Calculated properties

Compound	Symmetry	System	Functional	Remark	Result	experiment
CaC$_{2}$-II	C2/c	-	PBEsol	-	computed band gap 1.73 eV	-
KCu$_{4}$As$_{2}$	R$\bar{3}$m	point defect Sn$_{As}$, 1 of 8 replaced	LDA	-	DOS within ~0.4 eV of E$_{F}$ 0.270 states/eV per atom	-
TaNb$_{2}$N$_{3}$	Amm2	-	PW91	-	DOS within ~0.4 eV of E$_{F}$ 0.108 states/eV per atom	-
(101)-oriented Sc$_{2}$Co surface	I4/mcm	8.4 Å thin film	r2SCAN	-	DOS within ~0.2 eV of E$_{F}$ 1.083 states/eV per atom	-
Zr$_{3}$SnO$_{8}$	I$\bar{4}$2m	-	r2SCAN	-	E$_{mix}$ (ref. SnO$_{2}$ and ZrO$_{2}$, both P42/nmc) -10.96 meV per atom	-
Be3ZnO4	Amm2	-	LDA	-	electron band mass 0.46 m₀	-
HfN	I4/mmm	point defect H$_{i}^{0}$, (001) biaxial strain ε = -1%, 32-atom cell, Hf-rich limit	PBEsol	-	formation energy E$_{f}$ 1.54 eV	-
(111)-oriented fcc Al surface	-	9.2 Å thin film	PET-OMAD-S (machine-learned potential)	-	E$_{surf}$ 0.95 J m-2	Al (Fm-3m): mean surface energy = 0.98 J/m²
ordered LiGeTa$_{0.5}$Nb$_{0.5}$O$_{5}$	P2$_{1}$/m	-	PBE	-	formation energy per atom -2.30 eV per atom	-
(110)-oriented cubic TaC surface	-	9.5 Å thin film	vdW-DF-cx	doubtful: it includes the strain energy of another functional's geometry	E$_{surf}$ 3.78 J m-2	TaC (phase not stated): mean surface energy = 1.29 J/m² (1373 K)
SrCuSb	P63/mmc	neutral Sb vacancy, 24-atom cell	r2SCAN	-	average nearest-neighbor outward relaxation at the defect site 0.060 angstrom; largest atomic shift in the host crystal 0.060 angstrom	-
wurtzite AlSb	P63mc	(11-20) surface, 10.9 Å film	PBEsol	-	⟨d$_{NN}$⟩ 2.651 angstrom; distance between the top and bottom atomic planes of the slab 9.158 angstrom; shortest interatomic distance 2.623 angstrom	-
Sb$_{2}$Se$_{2}$Te	R$\bar{3}$m	sheet, 1 monolayer	PBE+D3(BJ)	-	formation energy per atom -0.12 eV per atom	-
SnSSe	P3m1	sheet, 4 layers	PBE+D3(BJ)	-	E$_{vac}$ − E$_{CBM}$ 5.60 eV	-
body-centered cubic Mo	-	-	PET-MAD-S 1.6 (machine-learned potential)	-	G$_{Hill}$ 102.1 GPa; Hill-averaged Young's modulus 256.1 GPa; elastic stiffness constant C$_{11}$ 309.4 GPa; elastic stiffness constant C$_{12}$ 106.3 GPa; elastic stiffness constant C$_{44}$ 102.4 GPa; Poisson's ratio (Voigt–Reuss–Hill average) 0.255	shear modulus = 116 GPa (bcc), Young's modulus = 324 GPa (bcc, 298 K), C11 = 460 GPa (single crystal, 293 K, ultrasonic), C12 = 163 GPa (body-centered cubic, quoted earlier experiment), C44 = 110 GPa (single crystal, 293 K, ultrasonic), Poisson's ratio = 0.32
PdCo$_{3}$Si$_{8}$	Cmmm	-	r2SCAN	-	DOS within ~0.4 eV of E$_{F}$ 0.244 states/eV per atom	-
GaN	-	(110) film, slab thickness of about 10 Å	PBE	-	computed band gap 1.69 eV	-
(11$\bar{2}$0)-oriented ordered Cd$_{0.5}$Hg$_{0.5}$Se$_{0.5}$Te$_{0.5}$ surface	P3m1	4.4 Å thin film	LDA	-	⟨d$_{NN}$⟩ 2.588 angstrom; distance between the top and bottom atomic planes of the slab 2.953 angstrom; shortest interatomic distance 2.542 angstrom	-
(11$\bar{2}$0)-oriented In$_{2}$GaSbAs$_{2}$ surface	P3m1	4.4 Å thin film	PBE	-	E$_{vac}$ − E$_{CBM}$ 3.71 eV	-
FeAs$_{4}$	C2/c	-	PET-OMat-S (machine-learned potential)	-	formation energy per atom -0.11 eV per atom	-
InBi	P6$_{3}$/mmc	-	PET-OMAD-S (machine-learned potential)	doubtful: it relaxed to a cell whose proportions differ from the given one's by over 8%	formation energy per atom 0.08 eV per atom	-
SnPbSe$_{2}$	P4/mmm	-	PBEsol	-	highest zone-center phonon frequency of the computed cell 104.6 cm-1	-
TaW$_{3}$Se$_{8}$	Pmm2	point defect Bi$_{Se}$ (site 2 of 4), 12.5% Bi doping	PBE+D3(BJ)	-	a-axis length 3.263 angstrom; unit cell dimension b 13.42 angstrom; lattice parameter c 5.724 angstrom; ⟨d⟩ from the doped site to its 3 NNs 2.993 angstrom; relative variation of the volume per atom 3.976 %	-
ordered In$_{0.5}$Ga$_{0.5}$As$_{0.5}$Sb$_{0.5}$	Pmm2	point defect As$_{i}^{0}$, calculated in a cell of 32 atoms	LDA	-	computed gap between the highest occupied and lowest unoccupied levels 0.000 eV	-